Simulation summary

compound & symmetry & system & experiment & method & mean atomic volume [Å³ per atom] \\
\hline
Y$_{6}$ScInN$_{8}$ & C2/m, No. 12 & +4.5% [100] uniaxial strain & - & DFT (PBEsol) & 14 \\
In$_{2}$SSe$_{2}$ & P3m1, No. 156 & - & - & r²SCAN+D4 & 25 \\
Hf$_{3}$ZrO$_{8}$ & I$\bar{4}$2m, No. 121 & - & - & DFT (PBE) & 11 \\
MoSiC$_{2}$ & P3m1, No. 156 & - & - & DFT (PBE) & 12 \\
Li$_{2}$Au & I4/mcm, No. 140 & - & - & DFT (PBEsol) & 18 \\
Mn$_{9}$InGa$_{2}$ & P$\bar{6}$2m, No. 189 & -1% isotropic strain within the (0001) plane & - & PET-OMat-S (machine-learned potential) & 12 \\
Ag$_{6}$InSn & P4/mmm, No. 123 & - & - & LAK & 21 \\
ScPb2NbO6 & Amm2 & -1.5% biaxial strain in the (001) plane & - & PET-OMAD-S (machine-learned potential) & 13 \\
TiTaMo$_{6}$ & P4/mmm, No. 123 & - & - & EAM (force field) & 16 \\
T′-lanthanum cuprate & - & +3.6% [110] uniaxial strain & unstrained La2CuO4 (Cmce): volume 13.63 Å³/atom (diffraction) & DFT (PBEsol) & 14 \\
MgLaScO$_{4}$ & I4mm, No. 107 & - & - & DFT-LDA & 12 \\
CsTlF$_{3}$ & Fm$\bar{3}$m, No. 225 & +1.6% isotropic strain within the (110) plane & - & DFT (PBE) & 23 \\